Calculated properties

| formula | space group | experiment | functional | result |
|---|---|---|---|---|
| rock-salt BaS | Fm3̄m, cubic | a = 6.37 Å (face-centered cubic) | r²SCAN-L | lattice parameter a 6.397 Å |
| LaV₂Al₂₀ | Fd3̄m, cubic | a = 14.623 Å (293 K, diffraction) | revPBE+D3 | lattice parameter a 14.302 Å |
| spinel HgIn₂S₄ | - | a = 10.812 Å | RPBE | lattice parameter a 11.179 Å |
| CoPS₃ | C2/m, monoclinic | a = 5.899, b = 10.214, c = 6.666 Å (298 K, synchrotron powder XRD, on the paper's own axes) | revPBE+D3 | lattice parameter a 5.695 Å; b lattice parameter 9.850 Å; unit cell dimension c 6.063 Å; beta 108.32 degrees |
| C-type Gd₂O₃ | - | a = 10.813 Å | r²SCAN0 | lattice parameter a 10.785 Å |
| beta-pyrochlore RbOs₂O₆ | - | a = 10.114 Å (300 K, diffraction) | vdW-DF2 | lattice parameter a 10.363 Å |
| SrCrO₄ | P2₁/c, monoclinic | a = 7.065, b = 7.376, c = 6.741 Å (monazite-type, P21/n setting, powder XRD, on the paper's own axes) | RPBE | lattice parameter a 6.944 Å; b lattice parameter 7.627 Å; unit cell dimension c 8.864 Å; beta 125.73 degrees |
| Ag2MoO4 | Fd-3m | a = 9.26 Å (spinel) | LAK | lattice parameter a 9.438 Å |